DFT results

Crystal  Space group  Case  experiment  Functional  Remark  Volume per atom [Å³ per atom]
Mg5Se4Te  I-4m2  -  -  DFT-PBEsol  -  27.5
PtNi₃Si₄  R3  -  -  MACE-MPA-0 (machine-learned potential)  -  12.1
WMoN₂  Pmm2  (100) plane strained biaxially by -2%  -  DFT-PBE  -  10.0
AlB₃N₄  Pmm2  at 3 gigapascals  -  PBE+D3(BJ)  -  9.6
Al₃NPAs  Imm2  -  -  DFT-PBEsol  -  17.0
FeCo₄  I4/mmm  -  -  MEAM (force field)  -  11.3
SiGe₅N₈  Pm  (001) plane strained biaxially by +1%  -  DFT-PBE  -  12.6
Cd₄STe₃  Pm  -  -  DFT-PBEsol  -  29.6
SnHg2Se2Te  Immm  -  -  DFT-PBEsol  -  25.2
MgZn₄S₅  R3m  -  -  DFT-PBEsol  -  19.8
Cu2ScGaO4  P-3m1  -  -  DFT-r2SCAN  -  11.8
TaMo₃CN  Cm  -  -  PET-OMat-S (machine-learned potential)  -  12.6
Pb4Ga  I4/mmm  -  -  DFT-PBEsol  -  27.7
Ru  -  at 10 gigapascals  Ru (P63/mmc) at ambient pressure: volume = 13.55 Å³/atom (diffraction)  DFT (LDA)  -  12.8
Ag3Cu2NiSn2  Amm2  -  -  DFT-PBEsol  -  15.9
NaLiTa2O4  P-3m1  +0.8% biaxial strain in the (0001) plane  -  DFT-PBE  -  10.6
SnZnO₂  P4mm  at 1 gigapascals  -  PBE+D3  -  15.1
Mn₆GaBi  P6̄m2  -  -  DFT (LDA)  doubtful  12.4
Zn2Al2O5  P63/mmc  -  -  DFT-PBEsol  -  10.2
In₂AlSbAs₂  P3m1  (0001) plane strained biaxially by +0.8%  -  DFT-PBEsol  -  28.7
L10 NiFe  P4/mmm  +3% uniaxial strain along [001]  unstrained NiFe (P4/mmm): volume = 11.49 Å³/atom (diffraction)  DFT-r2SCAN  -  11.2
Be₃MnCoZn₃  P4̄m2  -  -  MACE-MPA-0 (machine-learned potential)  -  11.1
Y₂In₃N₅  Immm  -  -  DFT-PBE  -  13.9
Sr₂IrPdO₆  I4/m  -  -  PET-OMat-S (machine-learned potential)  -  13.3